{"formula": "BaFe2PAs", "sg": "I4mm, tetragonal", "case": "uniaxial strain ε = +0.75% along [100]", "xc": "hybrid DFT (HSE06)", "V/N [Å³ per atom]": 18}
{"formula": "ZrNi2Si2", "sg": "I4/mmm, tetragonal", "case": "uniaxial strain ε = +1.5% along [001]", "xc": "BLYP", "V/N [Å³ per atom]": 15, "measured": "unstrained ZrNi2Si2 (I4/mmm): volume = 13.61 Å³/atom (diffraction)"}
{"formula": "In2Te2BrI", "sg": "Cm, monoclinic", "xc": "rVV10", "V/N [Å³ per atom]": 38}
{"formula": "MgZrP2", "sg": "R-3m, rhombohedral", "xc": "PET-OMAD-S (machine-learned potential)", "V/N [Å³ per atom]": 19}
{"formula": "BeZn3S4", "sg": "R3m", "case": "+2.4% uniaxial strain along [1-100]", "xc": "DFT (r2SCAN)", "V/N [Å³ per atom]": 18}
{"formula": "KAlSiO4", "sg": "I-4", "xc": "PBEsol+D3(BJ)", "V/N [Å³ per atom]": 15, "measured": "KAlSiO4 (P63): volume = 14.32 Å³/atom (diffraction)"}
{"formula": "C15 ZrCo2", "sg": "Fd-3m", "case": "+0.8% uniaxial strain along [001]", "xc": "SevenNet-0 (machine-learned potential)", "V/N [Å³ per atom]": 14, "measured": "unstrained ZrCo2 (Fd-3m): volume = 13.89 Å³/atom (diffraction)"}
{"formula": "Cd5S2Se2Te", "sg": "R3m, rhombohedral", "xc": "PET-MAD-S 1.6 (machine-learned potential)", "V/N [Å³ per atom]": 23}
{"formula": "Fr2RbH3", "sg": "I4/mmm, tetragonal", "xc": "SG4", "V/N [Å³ per atom]": 31}
{"formula": "Ta2HfSiC4", "sg": "P3m1", "xc": "MACE-MPA-0 (machine-learned potential)", "V/N [Å³ per atom]": 14}
{"formula": "YAuAgIn", "sg": "F-43m, cubic", "xc": "hybrid DFT (HSE06)", "V/N [Å³ per atom]": 21}
{"formula": "C15 ZrCr2", "sg": "Fd-3m", "xc": "DFT (r2SCAN)", "V/N [Å³ per atom]": 15, "measured": "volume = 15.65 Å³/atom (diffraction)"}
{"formula": "Cs2PbF6", "sg": "P-3m1", "xc": "HISS", "V/N [Å³ per atom]": 20}
{"formula": "BaSr3Cu4Sb4", "sg": "C2/m", "xc": "HISS", "V/N [Å³ per atom]": 27}
{"formula": "BaPd2Sn2", "sg": "C2/m, monoclinic", "xc": "GAM", "V/N [Å³ per atom]": 27}
{"formula": "Si4C3Ge", "sg": "I-42m, tetragonal", "case": "uniaxial strain ε = +1% along [110]", "xc": "hybrid DFT (HSE06)", "V/N [Å³ per atom]": 13}